With PBE, we obtain for LaTiSi2 (space group Pmn21) (-0.5% biaxial strain in the (001) plane) a longest La–neighbour distance in the first coordination sphere of 3.166 Å and an out-of-plane strain normal to (001) of 0.299 %.

Calculations on HfTiSi4 (space group Amm2) (+1% uniaxial strain along [001]) with PBEsol yield a volume per atom of 15.0 Å3/atom.

With SCAN, we obtain for InAlPAs (space group R3m) a volume per atom of 24.1 Å3/atom.

Calculations on wurtzite MgS (space group P63mc) with PBEsol yield a volume per atom of 22.5 Å3/atom. As measured, MgS (Fm-3m) has a volume of 17.61 Å³/atom (diffraction).